First-principles data

Crystal & Symmetry & System & measured & Theory & Result \\
\hline
CsCl-type AlNi(110) slab & - & film 16.4 angstroms in thickness & work function 4.8 eV (single crystal, (110) face) & PBE & WF 4.77 eV \\
Mo5As4 & I4/m & (110) surface, 20.5 Å film & - & PBE & E$_{surf}$ 0.96 J/m^2 \\